First-principles data

| formula | space group | case | method | remark | result | experiment |
|---|---|---|---|---|---|---|
| Cd4HgSeTe4 | I-4 | uniaxial ε_[110] = +2.4%, ε⊥ = 0 | GGA-PBEsol | - | strain energy per atom 3.595 meV per atom; uniaxial stress (+ tensile, − compressive) 1.438 GPa | - |
| Pb2SrS3 | Immm | - | r²SCAN | - | frequency of the lowest Γ-point optical mode (negative values denote imaginary frequencies) 37.98 cm^-1 | - |
| CdHg2In3Sb3Se3 | Cm | - | GGA-PBEsol | without LO-TO splitting | highest phonon wavenumber at q = 0 (without LO–TO splitting) 196 cm^-1 | - |
| CsScSTe | R3m | - | RPA@r2SCAN | - | enthalpy of formation -1.71 eV per atom | - |
| CaZr2SO8 | Cmmm | - | MACE-MPA-0 (machine-learned potential) | - | volume 12.0 Å³/atom | - |
| Na2AgAuSe2 | P-6m2 | - | r²SCAN | - | enthalpy of formation -0.67 eV per atom | - |
| LuHfZr2 | Cmmm | - | PET-MAD-S 1.6 (machine-learned potential) | - | Voigt–Reuss–Hill shear modulus 21.65 GPa; E_VRH 58.87 GPa; Poisson's ratio (Hill) 0.359; speed of sound (longitudinal, polycrystalline) 3.271 km s⁻¹; isotropic aggregate VS 1.532 km s⁻¹; Debye temperature from elastic constants 177.7 K | - |
| hexagonal-diamond Ge | - | strained +1.5% in shear between [0001] and [11-20] | GGA-PBEsol | without LO-TO splitting | highest phonon wavenumber at q = 0 (without LO–TO splitting) 288 cm^-1 | unstrained Ge (4-layer polytype, P63/mmc): highest zone-centre phonon = 299 cm⁻¹ (powder, Raman) |
| Na2LiGaF6 | Fm-3m | - | SevenNet-0 (machine-learned potential) | - | volume 12.0 Å³/atom | - |
| ScAuAg | I4mm | - | PET-MAD-S 1.6 (machine-learned potential) | - | bulk modulus B0 102 GPa | - |
| Y2Ni2GeSi | P-6m2 | - | r²SCAN | doubtful: it relaxed to a cell whose proportions differ from the given one's by over 8% | bulk modulus B0 108 GPa | - |
| LiO | C2/m | - | AFQMC | - | cohesive energy 3.739 eV per atom | - |
| CsMgBeI5 | P1 | - | GGA-PBEsol | - | enthalpy of formation -1.17 eV per atom | - |
| cubic Laves phase TaCo2 | - | - | LDA | - | net magnetic moment μ 0.11 μB/atom | - |
| Y3IrNi2Al3 | P-62m | - | r²SCAN | - | intrinsic resistivity at 300 K 54.4 μΩ cm | - |
| Cs2NaAuO | P4/mmm | - | MACE-MPA-0 (machine-learned potential) | - | Voigt–Reuss–Hill shear modulus 8.96 GPa; E_VRH 22.88 GPa; C11 27.50 GPa; C12 8.61 GPa; C13 9.37 GPa; C33 49.41 GPa | - |
| CoNiGa2 | P4/mmm | - | r²SCAN | without LO-TO splitting | highest phonon wavenumber at q = 0 (without LO–TO splitting) 268 cm^-1 | - |
| MgRh2NiC | P4/mmm | - | LDA | - | bulk modulus B0 227 GPa | - |
| Cr2Ni | Fmmm | - | r²SCAN | - | density of states within about 0.2 eV of the Fermi energy 0.800 states/eV per atom; mean carrier speed at the Fermi energy 3.487 10⁵ m/s | - |
| orthorhombic MgSiN2 | Pna21 | -2.4% uniaxial strain along [100] | r²SCAN | - | strain energy per atom 4.900 meV per atom; uniaxial stress (+ tensile, − compressive) -6.057 GPa | - |
| KNa2Sb | Fm-3m | - | PET-OMat-S (machine-learned potential) | - | enthalpy of formation -0.43 eV per atom | - |
| LaSc2Zn | P4mm | - | AM05 | - | enthalpy of formation -0.10 eV per atom | - |
| Mo4V2C3 | P31m | - | r²SCAN | - | crystallographic density Dx 8.070 g/cm3; ⟨dNN⟩ 2.056 Å; lattice parameter along the a axis 5.200 Å; lattice constant c 4.584 Å; Mo-site bond length averaged over the 3 nearest neighbours 2.105 Å | - |
| YCuO3 | R-3c | - | GGA-PBEsol | - | enthalpy of formation -2.06 eV per atom | - |
| Zr2CuZn | P4/mmm | - | HSE06 | - | density of states within about 0.2 eV of the Fermi energy 0.855 states/eV per atom; mean carrier speed at the Fermi energy 2.912 10⁵ m/s | - |
| KNaAu2Te2 | P-3m1 | - | HLE17 | - | calculated Eg 0.00 eV | - |
| Ba2SH2 | I4/mmm | - | PET-MAD-S 1.6 (machine-learned potential) | - | C44 14.26 GPa; Poisson's ratio (Hill) 0.280; speed of sound (longitudinal, polycrystalline) 3.888 km s⁻¹; isotropic aggregate VS 2.151 km s⁻¹; Debye temperature from elastic constants 251.6 K | - |
| Ca3Hg2P4 | C2/m | - | GGA-PBEsol | - | enthalpy of formation -0.74 eV per atom | - |
| TaS2H | R3m | - | SCAN | - | harmonic average of the effective mass of holes over crystal directions 0.793 mₑ | - |
| Ag2PbO2 | C2/c | - | GGA-PBEsol | - | lattice parameter along the a axis 8.596 Å; lattice constant b 8.685 Å; lattice constant c 6.024 Å; crystallographic density Dx 8.874 g/cm3; ⟨dNN⟩ 2.110 Å; conventional unit-cell parameter β 130.8 deg | b = 8.704 Å (crystal structure refinement, on the paper's own axes) |
| HfTaAg | P4/nmm | - | r²SCAN | - | crystallographic density Dx 13.74 g/cm3; ⟨dNN⟩ 2.865 Å; lattice parameter along the a axis 3.412 Å; lattice constant c 9.699 Å; Ta-site bond length averaged over the 14 nearest neighbours 3.100 Å | - |
| Ti7AlN2 | Fm-3m | - | SevenNet-0 (machine-learned potential) | - | volume 14.5 Å³/atom | - |